| Crystal | Space group | Case | experiment | Method | Remark | Mean atomic volume [A^3/atom] |
|---|---|---|---|---|---|---|
| AuCuSb | F-43m, no. 216 | - | - | DFT (PBEsol) | - | 20 |
| calcium peroxide (CaO2) | C2/c, no. 15 | - | - | r2SCAN meta-GGA | - | 12 |
| Cu4Al3 | R3, no. 146 | - | - | EAM (force field) | - | 13 |
| Fe8Li3ZnGe4 | I4/mmm, no. 139 | - | - | HSE06 hybrid DFT | doubtful: the cell isn't fully relaxed | 14 |
| ZrTa6C7 | C2/m, no. 12 | - | - | r2SCAN meta-GGA | - | 11 |
| Ta | Im-3m | - | volume 18.06 Å³/atom (diffraction) | vdW-DF2 | - | 19 |
| carbonyl sulfide (COS) | R3m, no. 160 | - | - | DFT-LDA | - | 18 |
| Cu8Ga | I4/mmm, no. 139 | - | - | HISS | - | 12 |
| Cs2GaH4F | P4/mmm, no. 123 | - | - | vdW-DF | - | 22 |
| sodium chromium disulfide (NaCrS2) | P-3m1, no. 164 | - | NaCrS2 (R-3m): volume 17.77 Å³/atom (300 K, diffraction) | DFT-LDA | - | 17 |
| Nb4TiC3 | P63/mmc, no. 194 | - | - | r2SCAN meta-GGA | - | 13 |
| 1T-silicon ditelluride | - | - | - | r2SCAN+D3(BJ) | - | 28 |
| MnCoPd2Ni2 | P2/m | -0.75% uniaxial strain along [010] | - | DFT (PBEsol) | - | 12 |
| Co4Ga3Sn | R-3m, no. 166 | - | - | HSE06 hybrid DFT | doubtful | 13 |
| SrCF | C2/m, no. 12 | (001) biaxial strain, ε = -4.5% | - | WC | - | 16 |
| CsAcS2 | P63/mmc, no. 194 | - | - | HSEsol | - | 34 |
| RbKNaP | P63mc, no. 186 | - | - | SevenNet-l3i5 (machine-learned potential) | - | 33 |
| Ba2MoWO8 | I-4 | - | - | r2SCAN meta-GGA | - | 17 |
| HfRhGe | Pnma, no. 62 | - | - | r2SCAN+rVV10 | - | 16 |
| CsLaPbF6 | P3, no. 143 | P3 ordering, 60% unlike pairs | - | r2SCAN meta-GGA | - | 17 |
| Sc5Ag4Sn | P4/mmm | - | - | r2SCAN-L | - | 21 |
| CoIn2 | Fddd, no. 70 | - | volume 18.46 Å³/atom (diffraction) | DFT (PBEsol) | - | 18 |
| Co2Ni3Pt5Cu6 | P1, no. 1 | P1 ordering, 59% unlike pairs | - | SevenNet-0 (machine-learned potential) | - | 13 |
| Si2GeC3 | Cm, no. 8 | (100) biaxial strain, ε = -0.8% | - | PET-MAD-S 1.6 (machine-learned potential) | - | 11 |